DFT results

Cd1 S5 Zn4 (space group I-4m2), Li-on-Zn substitution (Li_Zn) (site 1 of 2), 25% Li-doped by WC => calculated largest energy gap near the Fermi level 2.107 eV, calculated gap between the highest occupied and lowest unoccupied levels 0.000 eV [experimental value: Cd1 S5 Zn4 (alloy, F-43m): band gap 3.25 eV (film, 190 nm, optical absorption)]
Bi1 Cu1 O1 Se1 (space group P4/nmm), (100) slab, 5.9 Å thin film by DFT (PBEsol) => WF 3.83 eV
Mg4 Pd1 Zn1 (space group C2/m), (100) slab, 10.0 Å thin film by DFT (PBEsol) => density of electronic states g(E) within roughly 0.2 eV on either side of the Fermi level 0.343 states/eV per atom
S2 Se1 Zn3 (space group Imm2), (010) slab, 11.6 Å thin film by DFT (r2SCAN) => EA 3.49 eV